DFT results

Within TPSS, SiGe (P-3m1) (under biaxial strain of +1.5% in the (0001) plane) is found to have a volume of 22 Å³ per atom.
Sr4TeSe3 (P4/mmm) was studied in evGW0@PBEsol, where its computed band gap equals 3.4 eV.
Within MS0, GaInCu2O4 (P2/m) (remark: doubtful) is found to have a hole mass (harmonic mean over directions) of 1.127 m_e.
Within OFR2, TaLaGe (P4/nmm) is found to have a formation energy of -0.6 eV per atom.
Within GGA-PBEsol, ZnCa2H3O3F3 (Cm) (remark: doubtful: the cell and its end members may not have kept one structure) is found to have an energy of mixing from CaHOF and ZnHOF in the R3m structure of 4.489 meV/atom.
Within r²SCAN, ZnMg3O4 (P-6m2) (uniaxially strained by +2% along [11-20]) is found to have a mean lattice thermal conductivity at 300 K of 29.52 W/(m K), a lattice thermal conductivity across the c axis at 300 K of 27.79 W/(m K), a lattice thermal conductivity along the c axis at 300 K of 33.00 W/(m K) and a mean lattice thermal conductivity at 300 K with a single isotope of each element of 30.73 W/(m K).
Within HSE, AgPd2Lu (P4/mmm) (remark: without LO-TO splitting) is found to have a highest zone-center phonon of 170 cm⁻¹.
Experiment gives Li2O (Fm-3m) an electronic permittivity of 2.68 (infrared reflectivity). Experiment gives Li2O (cubic, Fm-3m) a refractive index of 1.644 (at 589 nm, 298 K). anticotunnite Li2O was studied in r2SCAN+D3(BJ)-ATM, where its lowest optical phonon at the zone centre (negative if imaginary) equals 165.8 cm⁻¹, its mean electronic relative permittivity equals 2.862 and its long-wavelength refractive index (mean over directions) equals 1.692.